FeCu4Se4 [I-42m]
functional: rMS-RPBEl
remark: doubtful: it includes the strain energy of another functional's geometry
formation energy from the elements: -0.1 eV/atom

Pt2PdAl [P4/mbm], neutral Pd vacancy (V(Pd)), 32-atom simulation cell, with respect to the elemental phases
functional: PET-OMat-S (machine-learned potential)
E_form: 1.5 eV

C49 hafnium digermanide, (110) slab, 11.0 Å slab
functional: PBEsol
E_surf: 1.7 J m⁻²

V3P [Pm-3n], As dopant on a P site (As(P)), 1/8 substitution
functional: PET-MAD-S 1.6 (machine-learned potential)
substitution energy: 0.8 eV

Na2PbGeCl6 [R3]
functional: PET-OMAD-S (machine-learned potential)
cell volume per atom: 27 Å^3/atom

TaNb4Se2S2 [C2/m], P substituting for S, 1 in 6
functional: HSE06
substitution energy: 0.0 eV

Sc2AgGa [Fm-3m], neutral Ag antisite on the Sc site (Ag(Sc)), supercell size: 32 atoms
functional: TM
electronic density of states near the Fermi level (within about 0.4 eV): 0.746 states/eV per atom

MgZrIrAl [F-43m], (110) surface, 6.8 Å film
functional: LDA
workfunction: 3.9 eV

Pd4Au2Ag [P1], neutral H interstitial, 28-atom cell
functional: MGGAC
electronic density of states near the Fermi level (within about 0.4 eV): 0.801 states/eV per atom

9R-BaRuO3 [R-3m], Al substituting for Ru (site 1 of 2), 1 in 6
functional: PBEsol
electronic density of states near the Fermi level (within about 0.4 eV): 0.561 states/eV per atom

MgZnO2 [Pna21], (100) surface, 5.7 Å film
functional: HSE06
VBM depth below vacuum: 6.7 eV

Au3In4Sn2 [I-4m2], (100) slab, 9.3 Å slab
functional: vdW-DF
workfunction: 4.1 eV

Hf5Mn4Ga [P4/mmm]
functional: PBEsol
vt (polycrystal): 2.260 km/s
Debye temperature from elastic wave velocities: 300.6 K

Pd4Au5 [I4/mmm], (110) surface, 12.0 Å film
functional: LDA
remark: doubtful: it includes the strain energy of another functional's geometry
E_surf: 1.7 J m⁻²

barium hexafluororhodate(IV) [R-3m], O dopant on a F site (O(F)), with 16.7% oxygen
functional: PBEsol
electronic density of states near the Fermi level (within about 0.4 eV): 0.131 states/eV per atom
spin polarization near EF: -18.17 %
total spin magnetic moment of the cell: 2 μB
largest single-site spin moment (m_max): 0.769 μB

Cd2HgSe2Te [Imm2], Bi dopant on a Te site (Bi(Te)), 1/5 substitution
functional: PBEsol
computed HOMO-LUMO energy gap ΔEHL: 0.000 eV

ordered Cd0.5Hg0.25Mg0.125Zn0.125Te [P1]
functional: vdW-DF3-opt1
electron effective mass: 0.04 m0

AgCu4In [F-43m], neutral Cu antisite on the Ag site (Cu(Ag)), 24-atom simulation cell, with respect to the elemental phases
functional: BLYP
remark: doubtful: it includes the strain energy of another functional's geometry
E_form: 0.0 eV

Sr2InAuN2 [P4mm]
functional: vdW-DF-C09
computed VBM–CBM gap: 0.0 eV

Mg2Cd2PdPtCu6 [R3m]
functional: vdW-DF2
remark: doubtful: it includes the strain energy of another functional's geometry
ΔE_mix vs. R-3m Mg4PdPtCu6 and R-3m Cd4PdPtCu6: -12.56 meV per atom

CaCuO2 [P4/mmm]
functional: PBEsol
K0: 134 GPa
observed: bulk modulus = 96 GPa

CuInSn [P4/nmm], (100) slab, 9.0 Å slab
functional: PBEsol
E_surf: 0.7 J m⁻²

TiV5 [C2/m], (110) slab, 10.9 Å slab
functional: r²SCAN
E_surf: 2.6 J m⁻²

SrTe3 [P-421m], (100) slab, 11.6 Å slab
functional: HSE06
computed VBM–CBM gap: 1.5 eV

ordered InTe0.25Se0.5S0.25 [Pm], neutral O interstitial defect (O(i)), 32-atom simulation cell, with respect to the elemental phases
functional: HSE06+D3(BJ)
E_form: -1.5 eV

BaMg2TeS2 [Immm]
functional: HSE06
cell volume per atom: 26 Å^3/atom

Ca2Pt3CuAl4 [P-4m2], neutral Ca antisite on the Pt site (Ca(Pt)) (4-fold site), supercell size: 30 atoms
functional: HSE06
electronic density of states near the Fermi level (within about 0.4 eV): 0.401 states/eV per atom

La3VAlS7 [P63], neutral S vacancy (Vac(S)) (site 1 of 3), supercell size: 24 atoms
functional: PBEsol+DMFT
remark: not the ground state
largest long-lived d-shell local moment in the paramagnetic state: 2.835 μB
largest instantaneous d-shell magnetic moment: 3.010 μB

Ca4MgS5 [Immm]
functional: r²SCAN
Debye temperature from elastic wave velocities: 482.4 K

Hf3Ta2NbC6 [P-1], neutral C vacancy (V(C)) (next to 3 Hf, 2 Nb and 1 Ta), 24-atom simulation cell, with respect to the elemental phases
functional: HSE06
remark: doubtful: it includes the strain energy of another functional's geometry
E_form: 1.2 eV

Rh2Zn [I4/mmm], (001) slab, 21.9 Å slab
functional: r²SCAN
E_surf: 2.8 J m⁻²

ordered Ta0.5Nb0.5Pd6Zn [I4/mmm]
functional: HSE06
computed VBM–CBM gap: 0.0 eV